First-principles data

Within r²SCAN, CdZnS2 in R3m (-0.8% uniaxial strain along [0001]) is found to have a CBM effective mass of 0.17 mₑ.
Sc₆NiTe₂ in P6̄2m, No. 189 (-2.4% axial strain along [112̄0] at fixed cross-section) was studied in GGA-PBEsol, where its electronic density of states near the Fermi level (within about 0.2 eV) equals 1.206 states/eV per atom, its strain energy per atom equals 4.511 meV per atom and its uniaxial stress σ (positive in tension) equals -3.160 GPa.
Within MACE-MPA-0 (machine-learned potential), barium iron tantalate (Ba₂FeTaO₆) in P4/mmm, No. 123 (remark: not the ground state) is found to have an arithmetic mean of the Voigt and Reuss shear moduli of 80.89 GPa, a modulus of elasticity (Hill average) of 203.8 GPa, a C11 of 271.9 GPa, a C12 of 95.58 GPa, a C13 of 92.94 GPa and a C33 of 186.1 GPa.
Within GGA-PBE, MnCoPt3Ni3 in P-4m2 is found to have a lattice parameter along the a axis of 3.737 Å, a unit cell dimension c of 7.554 Å, a ρ of 13.78 g cm⁻³ and an avg. NN distance rNN of 2.593 Å.
Within GGA-PBEsol, marcasite iron disulphide in Pnnm, No. 58 is found to have a cell volume per atom of 13.0 Å3/atom. As measured, it has a volume of 13.61 Å³/atom (diffraction).
Within GGA-PBE, GeO2 in Cc (-0.75% biaxial strain in the (001) plane) is found to have a longest Ge bond length in the first coordination shell of 1.774 Å and an εzz (z normal to the (001) plane) of 0.360 %.
AlGaO₃ in R3c, No. 161 was studied in PET-OMat-S (machine-learned potential), where its cell volume per atom equals 9.4 Å3/atom.
Within PET-OMat-S (machine-learned potential), HgZnSe₂ in P3m1, No. 156 is found to have a cell volume per atom of 27.1 Å3/atom.
GaAl₂N₃ in P3m1, No. 156 (+3% axial strain along [0001] at fixed cross-section) was studied in PBE+D3, where its computed minimum direct energy gap equals 2.650 eV. In the lab, GaAl2N3 (alloy, P63mc) shows a band gap of 4.87 eV (film, optical transmittance and reflectance).
PbSrSn₂O₆ in Pmm2, No. 25 was studied in MACE-MPA-0+D3(BJ) (machine-learned potential), where its lowest optical phonon frequency at Γ (imaginary shown as negative) equals 49.70 1/cm.
KEuSb₃ in Fddd, No. 70 was studied in PBE+U, where its largest single-site spin moment (m_max) equals 6.750 μ_B.
TiTaSi₂ in Immm, No. 71 (biaxially strained by +3% in the (010) plane) was studied in MS2, where its electronic density of states near the Fermi level (within about 0.2 eV) equals 0.534 states/eV per atom and its mean magnitude of the group velocity on the Fermi surface equals 5.419 10⁵ m/s.
Mg₂Fe₂SiO₇ in P4̄2₁m, No. 113 was studied in PBE+U, where its largest single-site spin moment (m_max) equals 4.190 μ_B.
PbHgSe₂ in R3̄m, No. 166 was studied in GGA-PBEsol, where its cell volume per atom equals 25.4 Å3/atom.
FeNbAs₂Cl₂ in P6̄m2, No. 187 (FM state) was studied in GGA-PBE, where its magnetization M equals 0.04 μB/atom.
A sheet of SnSSe (-0.8% biaxial strain in its plane) was studied in r2SCAN+rVV10, where its computed minimum direct energy gap equals 1.728 eV.